NbW2Ge2Si4 (I4mm)
functional: MACE-MPA-0 (machine-learned potential)
incompressibility: 230 GPa

CoNi2Al4 (R-3m)
functional: SCAN+rVV10
mean density of states in a window of roughly ±0.2 eV centred on EF: 0.224 states/eV per atom

CoSb2O3Br2 (P-1), sheet, 2 layers
functional: HISS
remark: not the ground state
magnetization M: 0.38 Bohr magnetons per atom

ferroelectric alpha-potassium tetrabromozincate (P21, monoclinic), neutral potassium monovacancy (site 2 of 2), 28-atom simulation cell, with respect to the elemental phases
functional: WC
remark: doubtful: it includes the strain energy of another functional's geometry
formation enthalpy: 4.86 eV

orthorhombic InGaPSb (Pmm2, orthorhombic), (100) surface plane, 14.7 Å thin film
functional: r2SCAN+rVV10
surface formation energy: 0.52 J/m2

orthorhombic Ba3SiO (Pnma, orthorhombic)
functional: HSE06
computed electronic band gap: 0.69 eV
experiment: band gap = 0.62 eV (orthorhombic inverse perovskite, ceramic, 300 K, diffuse reflectance)

rhombohedral Co2MoSi3 (R3m, rhombohedral), aluminum dopant on a silicon site (site 1 of 3), on 1 of 12 sublattice sites
functional: r2SCAN+rVV10
computed widest band gap in the vicinity of the Fermi level: 0.239 eV
computed ε(lowest unoccupied) − ε(highest occupied): 0.000 eV

trigonal TiCuAgF8 (P3m1, trigonal)
functional: LDA
remark: doubtful: it includes the strain energy of another functional's geometry
alloy formation enthalpy from the P-3m1 parent compounds TiAg2F8 and TiCu2F8: 12.75 meV atom⁻¹

tetragonal Sc5SnBi4 (I4/m, tetragonal), (100) surface plane, 9.4 Å thin film
functional: HSE06
remark: doubtful: it includes the strain energy of another functional's geometry
surface formation energy: 0.82 J/m2

trigonal BaIrPtO6 (P312, trigonal), neutral barium interstitial, 27-atom simulation cell
functional: B3LYP
remark: doubtful: the run may have ended in a false, metastable or unconverged electronic or spin state
computed ε(lowest unoccupied) − ε(highest occupied): 0.000 eV

rhombohedral SmC3O6H3 (R3m, rhombohedral), neutral oxygen interstitial, 26-atom simulation cell
functional: PBEsol
mean density of states in a window of roughly ±0.4 eV centred on EF: 0.425 states/eV per atom
near-EF spin polarization: 98.53 %
M_tot per cell: 10 Bohr magnetons
maximum local spin moment: 4.984 Bohr magnetons

Ca4In2Ga2P3N (I4mm)
functional: HSE06
remark: doubtful
mean density of states in a window of roughly ±0.4 eV centred on EF: 0.177 states/eV per atom

trigonal RbMnVBr6 (P312, trigonal), (11-20) surface plane, 13.3 Å thin film
functional: r²SCAN
remark: doubtful: the reference from which the result counts may be unsound
surface formation energy: 0.07 J/m2

WAl, film with its surfaces parallel to the (001) planes, thickness: approx. 11 Å
functional: MS-B86bl
E_vac − EF: 3.97 eV

monoclinic Ir2Cu2S3O3 (Cm, monoclinic)
functional: PBEsol
V/N: 14.6 Å^3/atom

Mg4Sc5Al (P4/mmm), neutral Sc-on-Al antisite, 40-atom cell
functional: PBEsol
mean density of states in a window of roughly ±0.4 eV centred on EF: 1.099 states/eV per atom

tetragonal double perovskite strontium zinc tungstate, (100) surface plane, 5.5 Å thin film
functional: r2SCAN+D3(BJ)-ATM
electron affinity χ: 1.74 eV

trigonal BaZrNb2O8 (P-3m1, trigonal)
functional: PBEsol
remark: without LO-TO splitting
top zone-centre optical mode: 936 1/cm

La2ZnPtO6 (P21/c), (010) surface, 11.4 Å film
functional: vdW-DF
valence band maximum below the vacuum level: 5.24 eV

monoclinic Rh2P2SeS (P21, monoclinic)
functional: BEEF-vdW
V/N: 16.3 Å^3/atom

tetragonal Zr2Ge (I4/mmm, tetragonal), (100) surface plane, 5.8 Å thin film
functional: HSE06
remark: doubtful: it includes the strain energy of another functional's geometry
surface formation energy: 1.90 J/m2

BaCaTa2O6 (P4/mmm), neutral O vacancy (6-fold site), 30-atom cell
functional: vdW-DF3-opt1
mean density of states in a window of roughly ±0.4 eV centred on EF: 0.247 states/eV per atom

monoclinic ZrTi2Sn2S10 (C2/m, monoclinic), 2D slab, 2 ML
functional: LDA
harmonic mean of the directional hole effective masses: 0.301 mₑ

cubic NiAlGe (F-43m, cubic), (110) surface plane, 3.9 Å thin film
functional: r2SCAN+rVV10
mean density of states in a window of roughly ±0.2 eV centred on EF: 0.429 states/eV per atom